Simulation summary

compound	space group	system	experimental value	functional	mean atomic volume [Å³/atom]
Pt	-	-	volume = 15.09 Å³/atom (diffraction)	r²SCAN	15.3
Lu	P63/mmc	-	volume = 29.50 Å³/atom (diffraction)	r²SCAN	29.0
NaNCO	R3m, rhombohedral	at 4 GPa	NaNCO (R3m) at ambient pressure: volume = 13.93 Å³/atom (diffraction)	GGA-PBE	13.3
ε-TiH2	I4/mmm	-	volume = 7.25 Å³/atom (diffraction)	r²SCAN	7.1
La₂Se₃	P3̄m1, trigonal	-	-	GGA-PBEsol	28.9
rocksalt SrSe	-	-2.4% uniaxial strain along [110]	unstrained SrSe (Fm-3m): volume = 30.23 Å³/atom (diffraction)	r²SCAN+D3(BJ)	30.0
In₂AlN₃	P3̄m1, trigonal	-1.2% uniaxial strain along [0001]	-	GGA-PBEsol	11.1
Nb3Sb	Pm-3n	-	volume = 18.19 Å³/atom (diffraction)	SevenNet-0 (machine-learned potential)	18.7
bcc Cr	-	at 6 GPa	Cr (Im-3m) at ambient pressure: volume = 11.99 Å³/atom (diffraction)	r²SCAN	11.0
D022 VAl3	I4/mmm	at 12 GPa	-	PET-MAD-S 1.6 (machine-learned potential)	13.3
cubic AlP	-	-	-	LAK	20.8
NaSnSi	P4/nmm, tetragonal	-	-	GGA-PBEsol	26.1